Task: estimate the DFT-HSE06 result for BaSrPt2Ga2Sn4 (Amm2).
Answer: speed of sound (longitudinal, polycrystalline) 3.632 km/s, transverse elastic wave velocity in the polycrystal 1.939 km/s and Debye characteristic temperature from elastic data 221.5 K

Task: estimate the r²SCAN-L result for PtNiSi₂ (Pmc2₁, #26).
Answer: average volume per atom 14 Å³ per atom

Q: What does DFT-PBEsol give for Mo₂Co₃Pt (P-6m2, #187)?
A: The density of states within about 0.2 eV of the Fermi energy is 1.039 states/eV per atom, the spin polarization near E_F is -7.89 %, the arithmetic mean of the Voigt and Reuss shear moduli is 91.10 GPa, the E_VRH is 244.1 GPa, the stiffness matrix element C11 is 373.2 GPa and the stiffness matrix element C12 is 234.6 GPa.

Q: What does HISS give for CdRhF6 (R-3)?
A: The calculated energy gap is 3.5 eV.

Q: What does rVV10 give for AsSeCl (P2₁/m, #11)?
A: The ω_max(Γ) of the simulation cell is 251.2 1/cm.

Task: estimate the DFT-r2SCAN result for HfPdCuIn (F-43m, #216) (+1.5% isotropic strain within the (110) plane).
Answer: crystal density 11.25 g/cm^3, mean nearest-neighbor separation 2.777 Å, smallest first-neighbour distance of indium 2.768 Å, d_max from In to its first coordination shell 2.854 Å and (110) out-of-plane strain -1.401 %

Task: estimate the DFT-r2SCAN result for calcium peroxide (CaO₂) (Immm, #71) (under an applied pressure of 10 GPa).
Answer: d_max from Ca to its first coordination shell 2.355 Å and change in cell volume -7.870 %

Task: estimate the HSE06+D3 result for In2Br4ICl (Cm) (on the lattice of Sc2Br4ICl) (remark: without LO-TO splitting).
Answer: highest Γ-point phonon frequency 242 1/cm

Task: estimate the DFT-r2SCAN result for B3N2P (I-4m2).
Answer: ΔE_f -0.6 eV per atom

In the lab, ZnS0.2Se0.8 (P63mc) shows a band gap of 2.84 eV (nanostructure, UV-vis absorption edge).
Task: estimate the BLYP+U result for Zn5SSe4 (R3m).
Answer: calculated direct gap E_g,dir 1.244 eV

Task: estimate the PET-OMat-S (machine-learned potential) result for AuGeAs2 (C2/m) (+1.5% biaxial strain in the (010) plane, other dimensions held) (remark: without LO-TO splitting).
Answer: highest Γ-point phonon frequency 234 1/cm

Task: estimate the HISS result for Ti₅Cu (Cmmm, #65) (at the lattice parameters of V₅Cu).
Answer: calculated energy gap 0.0 eV

Task: estimate the DFT-PBEsol result for NiFe₂ZnN (P4/mmm, #123).
Answer: ΔE_f -0.2 eV per atom

Q: What does GAM give for AuBiTe2 (R-3m) (on the lattice of InBiTe2)?
A: The lowest zone-center optical phonon frequency (negative if imaginary) is -68.45 1/cm.

Task: estimate the MACE-MPA-0 (machine-learned potential) result for NbAu5 (Cmmm) (-0.8% uniaxial strain along [001]) (remark: doubtful: it relaxed to a cell whose proportions differ from the given one's by over 8%).
Answer: lowest zone-center optical phonon frequency (negative if imaginary) 55.36 1/cm

Q: What does PET-OMat-S (machine-learned potential) give for Y₂IrSi (Amm2, #38) (uniaxial strain ε = +1% along [001])?
A: The lowest zone-center optical phonon frequency (negative if imaginary) is 95.83 1/cm.

Task: estimate the DFT-PBEsol result for TiTa₂Si₂ (P4/mbm, #127).
Answer: average volume per atom 15 Å³ per atom

Task: estimate the DFT-HSE06 result for K₃TlIn₂I₆ (Cm, #8).
Answer: average volume per atom 45 Å³ per atom

Task: estimate the DFT-HSE06 result for alpha-titanium (P6₃/mmc, #194) (+1.8% shear deformation between [0001] and [11-20]).
Answer: density of states within about 0.2 eV of the Fermi energy 0.569 states/eV per atom, Fermi-surface average of v_F 4.193 10⁵ m/s, strain energy per atom 1.285 meV atom⁻¹ and shear component of the stress tensor 1.278 GPa

Q: What does DFT-r2SCAN give for NiIr₂ (P-3m1, #164)?
A: The average volume per atom is 13 Å³ per atom.

Q: What does DFT-r2SCAN give for Ta₂Pb (I4/mmm, #139) (-1.2% isotropic strain within the (110) plane)?
A: The density of states within about 0.2 eV of the Fermi energy is 0.349 states/eV per atom, the Fermi-surface average of v_F is 5.574 10⁵ m/s, the strain energy per atom is 5.709 meV atom⁻¹ and the mean in-plane stress σ_∥ (positive = tensile) is -4.005 GPa.

Q: What does vdW-DF3-opt2 give for Ba₄N₂HI (R-3m, #166) (at the lattice parameters of Ba₄N₂HBr)?
A: The calculated direct gap E_g,dir is 0.970 eV.

Q: What does DFT-PBEsol give for Sn₄SiGe₅ (R3m, #160) (under an applied pressure of 0.5 GPa) (remark: without LO-TO splitting)?
A: The highest Γ-point phonon frequency is 359 1/cm.

Q: What does DFT-r2SCAN give for barium thiosilicate (Ba₂SiS₄) (P2₁/m, #11)?
A: The average volume per atom is 27 Å³ per atom.